{"compound": "Ba2TiMoO6", "space_group": "P4/mmm", "method": "DFT-PBEsol", "lattice constant a [Å]": 3.990, "lattice constant c [Å]": 8.055}
{"compound": "TiRu2IrO8", "space_group": "P2/m, No. 10", "method": "DFT-PBE", "lattice constant a [Å]": 4.558, "lattice constant b [Å]": 3.112, "lattice constant c [Å]": 9.124, "density [g/cm³]": 7.316, "mean distance to the nearest neighbour [Å]": 1.976, "β of the conventional cell [°]": 90.00}
{"compound": "HfTaSe4", "system": "two-dimensional crystal", "method": "DFT-PBE", "lattice constant a [Å]": 3.620, "lattice constant b [Å]": 6.287, "height between the outermost atoms [Å]": 3.257}
{"compound": "calcium tungsten oxide", "space_group": "I4_1/a, No. 88", "method": "DFT-PBE", "lattice constant a [Å]": 5.304, "lattice constant c [Å]": 11.52, "experimental value": "a = 5.242, c = 11.372 Å (scheelite, 298 K, X-ray diffraction)"}
{"compound": "InGaBi2", "space_group": "P-4m2, No. 115", "system": "Sn(Ga) center, doped with 12.5% tin", "method": "DFT (LDA)", "lattice constant a [Å]": 4.775, "lattice constant c [Å]": 4.750, "mean distance from the doped site to its 8 nearest neighbours [Å]": 3.258, "change in volume per atom [%]": 1.124}
{"compound": "Hg2Zn3S2Se3", "space_group": "Cm, No. 8", "method": "DFT-PBEsol", "lattice constant a [Å]": 6.991, "lattice constant b [Å]": 4.036, "lattice constant c [Å]": 16.88}
{"compound": "Co3Fe2Ni", "space_group": "Pmm2, No. 25", "method": "DFT-PBEsol", "lattice constant a [Å]": 2.466, "lattice constant b [Å]": 3.484, "lattice constant c [Å]": 7.466, "density [g/cm³]": 8.989, "mean distance to the nearest neighbour [Å]": 2.460, "shortest distance between two atoms [Å]": 2.454}
{"compound": "Zn5S4Se", "space_group": "I-4, No. 82", "method": "DFT-PBE", "lattice constant a [Å]": 8.701, "lattice constant c [Å]": 5.505}
{"compound": "AgTlSn2P4", "space_group": "C2, No. 5", "method": "DFT-PBEsol", "lattice constant a [Å]": 8.310, "lattice constant b [Å]": 11.55, "lattice constant c [Å]": 5.876, "density [g/cm³]": 5.607, "mean distance to the nearest neighbour [Å]": 2.490, "mean distance from Ag to its 4 nearest neighbours [Å]": 2.450}
{"compound": "Nb3S4", "space_group": "P63/m", "system": "Se substituting for S (6-fold site), 1 in 16", "method": "DFT-PBE", "lattice constant a [Å]": 9.688, "lattice constant c [Å]": 3.402, "mean distance from the doped site to its 6 nearest neighbours [Å]": 2.672, "change in volume per atom [%]": 1.373}
{"compound": "Ba2CuO3", "space_group": "Immm, No. 71", "method": "DFT-PBEsol", "lattice constant a [Å]": 3.802, "lattice constant b [Å]": 4.102, "lattice constant c [Å]": 12.99, "density [g/cm³]": 6.328, "mean distance to the nearest neighbour [Å]": 2.192, "shortest distance between two atoms [Å]": 1.913}
{"compound": "CdZn2Te3", "space_group": "P3m1, No. 156", "method": "DFT-PBE", "lattice constant a [Å]": 4.466, "lattice constant c [Å]": 11.01}
{"compound": "InGa5N6", "space_group": "R3", "method": "DFT-PBEsol", "lattice constant a [Å]": 5.615, "lattice constant c [Å]": 15.80}
{"compound": "Li4H3O3Br", "space_group": "P2_1/m, No. 11", "method": "DFT-PBE", "lattice constant a [Å]": 5.458, "lattice constant b [Å]": 7.628, "lattice constant c [Å]": 6.554, "β of the conventional cell [°]": 93.90}
{"compound": "In4AlAs5", "space_group": "Cm", "method": "DFT-PBEsol", "lattice constant a [Å]": 7.333, "lattice constant b [Å]": 4.272, "lattice constant c [Å]": 17.52, "density [g/cm³]": 5.257, "mean distance to the nearest neighbour [Å]": 2.580, "mean distance from Al to its 4 nearest neighbours [Å]": 2.528}
{"compound": "4H-SiC", "space_group": "P63mc", "system": "under +1% of biaxial strain in the (0001) plane", "method": "DFT-PBEsol", "lattice constant a [Å]": 3.110, "lattice constant c [Å]": 10.08, "experimental value": "unstrained SiC (4H, P63mc): a = 3.08 Å (may contain about 1 at% Al, X-ray diffraction)"}
{"compound": "Ti2GeO6", "space_group": "C2, No. 5", "method": "DFT-PBEsol", "remark": "doubtful", "lattice constant a [Å]": 9.105, "lattice constant c [Å]": 5.891, "mean distance from Ge to its 4 nearest neighbours [Å]": 1.766}
{"compound": "NaMnP", "space_group": "P4/nmm, No. 129", "method": "DFT-PBEsol", "lattice constant a [Å]": 3.707, "lattice constant c [Å]": 7.025}
{"compound": "B2 ruthenium monoaluminide", "method": "DFT-r2SCAN", "lattice constant a [Å]": 2.982, "density [g/cm³]": 8.015, "mean distance to the nearest neighbour [Å]": 2.583, "mean distance from Ru to its 8 nearest neighbours [Å]": 2.583, "experimental value": "a = 2.992 Å (quoted from Fleischer et al.), density 7.87 g/cm³ (CsCl type (B2), theoretical density)"}
{"compound": "Mo4Se7S", "system": "two-dimensional crystal", "method": "DFT-PBEsol", "lattice constant a [Å]": 6.499, "height between the outermost atoms [Å]": 3.371}
{"compound": "Sr3CdIrO6", "space_group": "R-3c, No. 167", "system": "Ga(Ir) center, 1/4 substitution", "method": "DFT (LDA)", "lattice constant a [Å]": 9.443, "lattice constant c [Å]": 11.48, "mean distance from the doped site to its 6 nearest neighbours [Å]": 2.014, "change in volume per atom [%]": -0.118}
{"compound": "RuCo6", "space_group": "C2/m, No. 12", "method": "DFT-PBEsol", "lattice constant a [Å]": 7.860, "lattice constant b [Å]": 3.494, "lattice constant c [Å]": 5.533, "density [g/cm³]": 10.03, "mean distance to the nearest neighbour [Å]": 2.439, "β of the conventional cell [°]": 97.90}
{"compound": "WSeTe", "space_group": "Pnnm, No. 58", "system": "Sb(Te) center, 1/8 substitution", "method": "rev-vdW-DF2", "lattice constant a [Å]": 5.900, "lattice constant b [Å]": 13.74, "lattice constant c [Å]": 3.401, "mean distance from the doped site to its 3 nearest neighbours [Å]": 2.782, "change in volume per atom [%]": -0.501}
{"compound": "NaZnH3", "space_group": "Pm-3m, No. 221", "system": "Cd(Na) center, 1/8 substitution", "method": "DFT-PBEsol", "lattice constant a [Å]": 3.645, "mean distance from the doped site to its 12 nearest neighbours [Å]": 2.607, "change in volume per atom [%]": 0.798}
{"compound": "Sc5InN6", "space_group": "C2/m, No. 12", "method": "DFT-PBE", "lattice constant a [Å]": 14.05, "lattice constant b [Å]": 3.223, "lattice constant c [Å]": 6.419, "density [g/cm³]": 4.972, "mean distance to the nearest neighbour [Å]": 2.240, "β of the conventional cell [°]": 103.2}
{"compound": "Ga2NP", "space_group": "P3m1, No. 156", "system": "S(N) center, biaxial ε∥ = -2% on (0001), 11.1% S", "method": "DFT-PBE", "lattice constant a [Å]": 3.484, "lattice constant c [Å]": 6.015, "mean distance from the doped site to its 4 nearest neighbours [Å]": 2.418, "change in volume per atom [%]": 1.006}
{"compound": "ferroelectric orthorhombic zirconium oxide", "method": "DFT-r2SCAN", "lattice constant a [Å]": 5.288, "lattice constant b [Å]": 5.076, "lattice constant c [Å]": 5.100, "density [g/cm³]": 5.979, "mean distance to the nearest neighbour [Å]": 2.070, "shortest distance between two atoms [Å]": 2.041, "experimental value": "a = 5.26, b = 5.068, c = 5.077 Å (diffraction, on the paper's own axes); ZrO2 (phase not stated): density 6 g/cm³ (ceramic)"}
{"compound": "delta-molybdenum mononitride", "space_group": "P6_3mc, No. 186", "system": "Bi(Mo) center (site 2 of 2), 1/16 substitution", "method": "DFT-PBEsol", "lattice constant a [Å]": 5.749, "lattice constant c [Å]": 5.707, "mean distance from the doped site to its 6 nearest neighbours [Å]": 2.392, "change in volume per atom [%]": 3.862}
{"compound": "lanthanum metal", "system": "(0001) slab, thickness: approx. 9 Å", "method": "DFT-PBE", "lattice constant a [Å]": 3.771, "mean distance to the nearest neighbour [Å]": 3.645, "height between the outermost atoms [Å]": 5.846}
{"compound": "Pb4CdTe5", "space_group": "I4/m", "method": "DFT-r2SCAN", "lattice constant a [Å]": 10.16, "lattice constant c [Å]": 6.502}
{"compound": "ZrMo3Te8", "space_group": "Pm, No. 6", "system": "P(Te) center (site 3 of 8), 1/16 substitution", "method": "r2SCAN+D3(BJ)", "lattice constant a [Å]": 6.551, "lattice constant b [Å]": 3.488, "lattice constant c [Å]": 13.65, "mean distance from the doped site to its 3 nearest neighbours [Å]": 2.475, "change in volume per atom [%]": -0.235}
{"compound": "NiTe2", "space_group": "Pa-3", "system": "Co substituting for Ni, 1 in 8", "method": "DFT-r2SCAN", "lattice constant a [Å]": 6.374, "mean distance from the doped site to its 6 nearest neighbours [Å]": 2.582, "change in volume per atom [%]": -0.533}